Simulation summary

CaAl2Se3S (Ccc2) by DFT-LDA (remark: doubtful: it includes the strain energy of another functional's geometry) => ΔE_f -1.27 eV/atom
Zn₂SSe (#115), +2.4% biaxial strain parallel to (001) by HSE => calculated direct band gap 2.692 eV
Hg2Cd2Se3Te (Pm), -1.5% biaxial strain in the (100) plane by Stillinger-Weber (force field) => strain energy 3.827 meV/atom, mean in-plane normal stress in the tension-positive convention -1.411 GPa
β-GaS (#194), -0.75% uniaxial deformation along [0001] by r²SCAN+D3(BJ) => strain energy 0.225 meV/atom, uniaxial normal stress (compression negative) -0.226 GPa
TaIr₂Cu (#139) by r²SCAN+SOC => ΔE_f -0.49 eV/atom
zincblende ZnS, +2% biaxial strain parallel to (110) by PET-MAD-S 1.6 (machine-learned potential) => strain energy 6.825 meV/atom, mean in-plane normal stress in the tension-positive convention 2.764 GPa
BaRh2Sn (R-3m) by PBEsol+DMFT => highest long-lived on-site d-electron moment in the paramagnetic (PM) phase 0.087 μB, max. instantaneous d moment 1.104 μB, quasiparticle mass enhancement 1.158
CaMg₃AsSe₂Cl (#71) by PET-OMAD-S (machine-learned potential) => G_H 32.52 GPa, aggregate Young's modulus Y (VRH) 80.45 GPa, Γ-point frequency of the computational cell's topmost phonon branch 272.9 cm^-1, mixing energy relative to Ca₄AsSe₂Cl and Mg₄AsSe₂Cl in the I4/mmm structure 19.92 meV/atom, Poisson's ratio (Hill) 0.237, speed of sound (longitudinal, polycrystalline) 5.091 km/s
Sr₃GeO₅ (#215), under an applied pressure of 20 GPa by HSE => calculated energy band gap 4.24 eV
Cu₂MoBr₆ (#148) by r²SCAN+rVV10 => atomic volume 24.7 Å^3/atom
ferroelectric LiNbO3 (R3c) by TM (remark: doubtful: the cell isn't fully relaxed) => atomic volume 10.5 Å^3/atom [experiment: volume 10.63 Å³/atom (293 K, diffraction)]
CaCdCu₄O₆ (#25), -3% biaxial strain parallel to (100) by r²SCAN => softest optical mode frequency at q = 0 (negative if unstable) 85.17 cm^-1
K2VBr3F (Immm) by PET-OMat-S (machine-learned potential) (remark: not the ground state) => softest optical mode frequency at q = 0 (negative if unstable) 48.11 cm^-1
Ca₂AuAg (#123) by optPBE-vdW => calculated energy band gap 0.00 eV
Mg₂Zn₃Se₅ (#160) by MACE-MPA-0 (machine-learned potential) (remark: without LO-TO splitting) => highest-frequency Γ mode without LO–TO splitting 306 cm^-1
xenotime-type LuAsO₄ by GGA-PBEsol => atomic volume 12.7 Å^3/atom [experiment: volume 12.53 Å³/atom (diffraction)]
Ba₄CaS₅ (#139) by rVV10 (remark: doubtful: it includes the strain energy of another functional's geometry) => ΔE_f -2.26 eV/atom
Sn₇Ge₄Si (#156), +1.6% biaxial strain parallel to (0001) by r²SCAN => electronic density of states near the Fermi level (within about 0.4 eV) 0.094 states/eV per atom, strain energy 5.087 meV/atom, mean in-plane normal stress in the tension-positive convention 1.670 GPa
InAlP₂ (#156) by M08-SO => calculated energy band gap 3.95 eV [experiment: Al0.5In0.5P (alloy, F-43m): smallest direct gap 2.61 eV (film, 6e+17 carriers per cm³, p-type cladding layer in laser structure, photoreflectance)]
Cu₅Ag (#216) by GGA-PBEsol => electronic density of states near the Fermi level (within about 0.2 eV) 0.327 states/eV per atom, free-carrier plasma energy averaged over all directions 6.961 eV, mean ρ_0 × λ over crystal directions 9.012 10⁻¹⁶ Ω m²
Na₈Se₃S (#221) by optB88-vdW => m_e* 0.25 m0
Ag₂Cu₃Al₂ (#12) by HSE12 => calculated energy band gap 0.00 eV
Zn4SeTe3 (R3m) by GGA-PBEsol => calculated direct band gap 0.639 eV
Cs2Cu2Cl2IBr (Amm2) by HSE (remark: doubtful: it includes the strain energy of another functional's geometry) => mixing energy relative to CsCuClBr and CsCuClI in the Cmcm structure 4.304 meV/atom
TaWV₂S₈ (#25) by r²SCAN => magnetic moment per atom 0.21 μB/atom
CdHg₂ZnTe₄ (#156) by v2-sregTM (remark: doubtful: the gap is so narrow that the bands may be inverted) => m_e* 0.03 m0
Mg₂LiAlSe₄ (#8) by rSCAN => calculated energy band gap 2.37 eV
ScTaMo₄ (#216) by HSE => Poisson's ratio (Hill) 0.337, speed of sound (longitudinal, polycrystalline) 5.759 km/s, polycrystalline transverse sound velocity 2.858 km/s, Debye temperature from elastic constants 369.6 K
PbGe₃ (#115) by OFR2 => electronic density of states near the Fermi level (within about 0.2 eV) 0.090 states/eV per atom
Ir₃P₃I₅Cl (#157) by HSE06+D3(BJ) => atomic volume 23.7 Å^3/atom
In₂Al₄P₅As (#156) by GFN1-xTB (tight binding) => softest optical mode frequency at q = 0 (negative if unstable) 26.10 cm^-1
Ru5Ge (P2/m) by PBEsol+DMFT => highest long-lived on-site d-electron moment in the paramagnetic (PM) phase 0.241 μB, max. instantaneous d moment 1.581 μB, quasiparticle mass enhancement 1.232